Simulation summary

HSE run on Hf₃P₄ (space group I4̄3d) finished: electronic DOS in a window of about ±0.4 eV centered on the Fermi energy = 0.112 states/eV per atom
TM run on Be₂Cd₂SSe₃ (space group P3m1) finished: mean atomic volume = 21.5 A^3/atom
DFT-LDA run on WPd2 (space group Immm) finished: mean atomic volume = 14.3 A^3/atom
SevenNet-0 (machine-learned potential) run on Cr₃Ir₂NiZr₆ (space group Cmmm) finished: GH = 41.44 GPa, VRH Young's modulus = 115.4 GPa, Voigt-Reuss-Hill Poisson ratio ν_VRH = 0.392, longitudinal wave velocity of the polycrystalline aggregate = 5.028 km/s, polycrystalline transverse sound velocity = 2.118 km/s, Debye temperature from elastic constants = 276.4 K
MACE-MPA-0 (machine-learned potential) run on B19 IrMo, -1% uniaxial strain along [001] finished: strain-induced change in total energy = 2.348 meV per atom, axial stress under uniaxial loading (tensile positive) = -5.093 GPa
GGA-PBEsol run on GeSi₅Sn₂ (space group Cmm2) finished: GH = 44.22 GPa, VRH Young's modulus = 110.4 GPa, Voigt-Reuss-Hill Poisson ratio ν_VRH = 0.248, Vickers hardness predicted by an empirical model = 6.677 GPa, longitudinal wave velocity of the polycrystalline aggregate = 5.766 km/s, polycrystalline transverse sound velocity = 3.337 km/s
SevenNet-l3i5 (machine-learned potential) run on BaO₆Ta₂ (space group P3̄1m), +1.5% biaxial strain in the (11-20) plane finished: strain-induced change in total energy = 3.014 meV per atom, average in-plane stress (tensile positive) = 1.972 GPa
GGA-PBEsol run on TaCu5Al4 (space group P4/mmm) finished: ΔHf = -0.16 eV atom⁻¹
r²SCAN+D3(BJ) run on Mg2Cd3Te5 (space group R-3m) finished: electronic DOS in a window of about ±0.2 eV centered on the Fermi energy = 0.257 states/eV per atom
GGA-PBEsol run on CuPd (space group P3m1) finished: mean atomic volume = 13.1 A^3/atom; vs experimental value: CuPd (Pm-3m): volume = 13.34 Å³/atom (diffraction)
PET-MAD-S 1.6 (machine-learned potential) run on Sr2Ag2AsPO8 (space group Amm2), +1% uniaxial strain along [010] finished: strain-induced change in total energy = 0.430 meV per atom, axial stress under uniaxial loading (tensile positive) = 0.968 GPa
BEEF-vdW run on Hg₄Se₂Te₅Zn₃ (space group R3m) finished: lowest zone-center optical phonon frequency (negative if imaginary) = 13.51 cm^-1
r²SCAN0 run on AlGeS (space group R3̄m) finished: calculated band-gap energy = 1.86 eV
GGA-PBEsol run on Ga2AlP2As (space group I-4m2) finished: static dielectric constant κ = 12.8
r²SCAN+D3(BJ) run on Ba₂GaO₆Sb (space group Fm3̄m) finished: lowest zone-center optical phonon frequency (negative if imaginary) = 136.8 cm^-1, birefringence n∥ − n⊥ relative to the optic axis = 0.000
r²SCAN run on InGaAsSb (space group P21/m), on the lattice of InGaPSb finished: lowest zone-center optical phonon frequency (negative if imaginary) = 18.58 cm^-1